With MS2, we obtain for Li₆MgI₈ (Fm3̄m) a calculated smallest direct gap of 4.079 eV. With HSE06@PBE, we obtain for MoSSe (P6̄m2) (-2.4% biaxial strain in the (0001) plane, other dimensions held) a calculated smallest direct gap of 1.833 eV. With TPSS, we obtain for GaAlO₃ (R3m) a calculated smallest direct gap of 2.694 eV. As measured, GaAlO3 (alloy, R-3c) has a band gap of 6.45 eV (film, XPS energy-loss onset). Calculations on ordered Sn₀.₂₅Ge₀.₇₅Se (Pm) (+3.38% shear strain between [010] and [001]) with GW (G0W0 from PBE) yield a calculated smallest direct gap of 1.117 eV.